compound & symmetry & system & method & remark & result & expt. \\
\hline
TiMo & Cmmm, no. 65 & uniaxial strain ∥ [001]: +3%, transverse dimensions constant & LDA & without LO-TO splitting & ω$_{max}$(Γ) 225 cm-1 & - \\
La$_2$Mn$_2$O$_3$Se$_2$ & I4/mmm, no. 139 & uniaxial strain ∥ [100]: -3%, transverse dimensions constant & r2SCAN & - & magnetic moment 0.00 μB per atom & - \\
SrAl$_2$HfO$_6$ & R32, no. 155 & 16 GPa & mBJ & - & conduction-band effective mass 0.99 m_0 & - \\
ZrSiSe4 & Cmmm & - & LDA & without LO-TO splitting & ω$_{max}$(Γ) 377 cm-1 & - \\
rock-salt ZnTe & Fm-3m & - & PW91 & - & cell volume per atom 23.9 Å3/atom & ZnTe (F-43m): volume 28.22 Å³/atom (diffraction) \\
WGe$_2$SiO$_8$ & Cmm2, no. 35 & - & PET-MAD-S 1.6 (machine-learned potential) & - & cell volume per atom 9.5 Å3/atom & - \\
MgScSe$_2$I & I$\bar{4}$m2, no. 119 & 3 GPa & PBEsol & - & calculated band gap E$_g$ 1.72 eV & - \\
SiTi & Fm$\bar{3}$m, no. 225 & under biaxial strain of -1.5% in the (001) plane, other dimensions fixed & PBE & - & avg. NN distance r$_{NN}$ 2.510 angstrom; shortest Si nearest-neighbour distance 2.510 angstrom; largest Si–ligand distance in the first coordination shell 2.548 angstrom & - \\
CdZnTe$_2$ & P3m1, no. 156 & (0001) in-plane biaxial strain of +3% & bond-order (force field) & - & ΔE vs. the undeformed cell 14.92 meV/atom; average in-plane stress (tensile positive) 2.472 GPa & - \\
Zr5C2As3 & R-3m & - & LDA & - & average DOS within approximately ±0.2 eV of the Fermi level 0.312 states/eV per atom & - \\
Cu & Fm$\bar{3}$m, no. 225 & - & LDA & - & crystal density 9.688 g/cc; avg. NN distance r$_{NN}$ 2.488 angstrom; lattice parameter along the a axis 3.519 angstrom; mean bond length between the Cu site and its 12 nearest neighbours 2.488 angstrom & density 8.96 g/cm³ (cubic, 298 K), a = 3.62 Å (fcc) \\
CoNi3B2 & C2 & - & PBE & - & average DOS within approximately ±0.4 eV of the Fermi level 0.827 states/eV per atom; spin polarisation near the Fermi level -9.74 %; highest spin moment of any atom 0.315 Bohr magnetons & - \\
MgCu2-type ScAl$_2$ & - & - & PW91 & doubtful: it includes the strain energy of another functional's geometry & formation energy per atom -0.49 eV atom⁻¹ & formation enthalpy -141.6 kJ/mol (reaction calorimetry) \\
Cs$_2$AgSbI$_6$ & P4/mmm, no. 123 & -2.25% strain applied along the [110] axis & PBE+D3 & - & ΔE vs. the undeformed cell 1.763 meV/atom; axial stress under uniaxial loading (tensile positive) -0.568 GPa & - \\
Sn$_2$SSe$_2$Te & P3m1, no. 156 & - & r2SCAN & - & calculated band gap E$_g$ 0.00 eV & - \\
MgZn2O3 & P-3m1 & +1.5% biaxial strain in the (0001) plane & GW (G₀W₀@PBE) & - & calculated band gap E$_g$ 3.28 eV & MgZn2O3 (alloy, P63mc): band gap 3.99 eV (film, optical transmission) \\
SiSn & P$\bar{3}$m1, no. 164 & - & LDA & - & B$_0$ 58 GPa & - \\
K$_3$Ta$_2$NbO$_9$ & P4/mmm, no. 123 & - & vdW-DF & - & conduction-band effective mass 0.41 m_0 & - \\
MnCu3 & Cmmm & -1.5% uniaxial strain along [010] & PBEsol & not the ground state & largest Cu–ligand distance in the first coordination shell 2.601 angstrom; strain averaged over the two transverse directions 0.645 % & - \\
Ti$_3$V$_2$CN$_4$ & R3m, no. 160 & - & PBEsol & - & lattice parameter along the a axis 2.946 angstrom; lattice parameter c 36.07 angstrom; crystal density 5.759 g/cc; avg. NN distance r$_{NN}$ 2.071 angstrom; shortest N nearest-neighbour distance 2.052 angstrom; largest N–ligand distance in the first coordination shell 2.113 angstrom & - \\
Ba$_2$FeTaO$_6$ & P4/mmm, no. 123 & - & PBE & not the ground state & magnetic moment 0.41 μB per atom & - \\
matlockite-type LaOCl & - & (001) in-plane biaxial strain of +3% & CHGNet 0.3.0+D3(BJ) (machine-learned potential) & - & ΔE vs. the undeformed cell 7.908 meV/atom; average in-plane stress (tensile positive) 2.157 GPa & - \\
HfMoCN & P3m1, no. 156 & - & MACE-MPA-0 (machine-learned potential) & - & elastic stiffness coefficient c$_{44}$ 85.56 GPa; Poisson's ratio ν$_H$ in the Hill approximation 0.304; longitudinal sound velocity v$_l$ (polycrystalline) 6.052 km s⁻¹; v$_t$ (polycrystal) 3.211 km s⁻¹; Debye temperature from elastic constants 473.8 K & - \\
Cs$_2$Ni$_3$SnF$_{12}$ & R$\bar{3}$m, no. 166 & - & PBE+U & - & magnetic moment 0.11 μB per atom & - \\